First-principles data

* MnPtCu2 [No. 139]: DFT (PBEsol) V/N 12.8 Å³ per atom
* Ti2Ni [No. 139], +1.2% equibiaxial strain in (001): PET-OMAD-S (machine-learned potential) V/N 14.2 Å³ per atom; vs experiment: unstrained Ti2Ni (Fd-3m): volume 15.11 Å³/atom (diffraction)
* NbNi2 [Cmcm], +1.6% biaxial strain in the (001) plane: hybrid DFT (HSE06) V/N 13.1 Å³ per atom
* LiMgBi [No. 166]: MS-PBEl reciprocal of the direction-averaged inverse hole effective mass 0.142 m0
* LaAuSe2 [C2/m]: r2SCAN+D3(BJ) lowest zone-center optical phonon frequency (negative if imaginary) 37.25 1/cm, mean electronic dielectric constant ε_∞ 7.349, long-wavelength index of refraction (isotropic average) 2.711
* InGa3P3Sb [R3m]: r2SCAN+D4+SOC ΔE_f -0.34 eV per atom
* Cu3AsSe4 [P-43m]: DFT (PBEsol) density of electronic states g(E) within roughly 0.2 eV on either side of the Fermi level 0.411 states/eV per atom, polycrystalline shear modulus in the Voigt-Reuss-Hill approximation 20.74 GPa, Hill-averaged Young's modulus 56.82 GPa, c11 91.62 GPa, c12 63.46 GPa, c44 26.88 GPa; vs experiment: Cu3AsSe4 (I-42m): shear modulus 25.2 GPa (298 K, ultrasound), Young's modulus 70 GPa (298 K)
* GaAlNSb [No. 160]: PET-OMAD-S (machine-learned potential) lowest zone-center optical phonon frequency (negative if imaginary) -31.84 1/cm
* Rb2BeO2 [No. 72]: hybrid DFT (HSE06) calculated lowest direct bandgap 3.533 eV, reciprocal of the direction-averaged inverse hole effective mass 2.686 m0, polycrystalline shear modulus in the Voigt-Reuss-Hill approximation 12.36 GPa, Hill-averaged Young's modulus 31.52 GPa, Poisson's ratio ν_H in the Hill approximation 0.275, longitudinal sound velocity v_l (polycrystalline) 3.157 km s⁻¹
* In6PAs4Sb [No. 156]: PET-OMat-S (machine-learned potential) polycrystalline shear modulus in the Voigt-Reuss-Hill approximation 22.22 GPa, Hill-averaged Young's modulus 57.44 GPa, c11 77.47 GPa, c12 34.49 GPa, c13 24.09 GPa, c33 95.28 GPa
* AlBP2 [No. 115], under uniaxial strain of -1% in the [110] direction: r2SCAN+D3(BJ) E_strain 0.712 meV/atom, σ (uniaxial, tension positive) -1.403 GPa
* Al3NO3 [No. 166]: DFT (r2SCAN) (remark: without LO-TO splitting) highest-frequency Γ mode without LO–TO splitting 882 1/cm
* MgSc2O [No. 160]: SevenNet-l3i5 (machine-learned potential) lowest zone-center optical phonon frequency (negative if imaginary) 115.4 1/cm
* RbAcSeTe [R3m]: BEEF-vdW reciprocal of the direction-averaged inverse hole effective mass 0.606 m0
* In2Ga4NP4As [P1], +1% biaxial strain in the (100) plane, other dimensions held: r2SCAN+rVV10 E_strain 2.571 meV/atom, mean in-plane stress σ_∥ (positive = tensile) 1.983 GPa
* TaW3Ni2 [No. 42]: HISS lowest zone-center optical phonon frequency (negative if imaginary) 45.30 1/cm
* BaSrZnSb2 [No. 36]: hybrid DFT (HSE06) effective mass of electrons 0.27 m0
* InNbO4 [F-43m]: G0W0+BSE E_b (lowest direct exciton) 1.804 eV, first bright exciton energy E_X 5.419 eV, index of refraction at 589 nm (excitons included) 1.611
* Ti2SO2 [No. 5]: DFT (PBEsol) (remark: doubtful: the cell and its end members may not have kept one structure) ΔH_mix relative to Ti2O3 (Immm) and Ti2S3 (Immm) 190.7 meV/atom
* Ti2CuB2 [Cmmm]: hybrid DFT (HSE06) (remark: doubtful: it includes the strain energy of another functional's geometry) ΔE_f -0.71 eV per atom
* Mg2CdZnSe2S2 [Cm]: DFT (PBEsol) v_t (polycrystal) 2.162 km s⁻¹, θ_D from the mean sound velocity 251.6 K
* Mo2InC [No. 160]: PET-MAD-S 1.6 (machine-learned potential) ΔE_f -0.05 eV per atom
* Zr2N2O [No. 139]: WC c33 277.6 GPa, c44 14.65 GPa, Poisson's ratio ν_H in the Hill approximation 0.393, longitudinal sound velocity v_l (polycrystalline) 6.955 km s⁻¹, v_t (polycrystal) 2.919 km s⁻¹, θ_D from the mean sound velocity 377.2 K
* Na2CaHfTe4 [P2/m]: hybrid DFT (HSE06) calculated energy band gap 0.90 eV
* TiWS2Te2 [P-6m2]: DFT (LDA) max. atomic spin moment m_s 0.000 μ_B
* cubic lanthanum iron oxide [No. 221]: DFT (r2SCAN) net magnetization 0.85 Bohr magnetons per atom; vs experiment: LaFeO3 (orthorhombic perovskite, Pnma): saturation moment per atom 0.0088 μB (single crystal, in a saturating field, weak ferromagnetic moment of canted antiferromagnet)
* Na2CdPbS2Se2 [Fmm2]: DFT (r2SCAN) V/N 29.5 Å³ per atom
* VB [Pnma]: HISS lowest zone-center optical phonon frequency (negative if imaginary) 262.5 1/cm
* AlB2-type HfB2 [P6/mmm], +3% uniaxial strain along [11-20]: TM V/N 9.9 Å³ per atom; vs experiment: unstrained HfB2 (P6/mmm): volume 9.90 Å³/atom (diffraction)
* Rb6OTe2 [P-3m1]: r2SCAN+D3(BJ)-ATM ΔE_f -1.23 eV per atom
* MgB2GeO6 [No. 148]: DFT (PBEsol) θ_D from the mean sound velocity 787.0 K
* Mg2Ga2O5 [No. 160]: r2SCAN+D3(BJ) V/N 10.8 Å³ per atom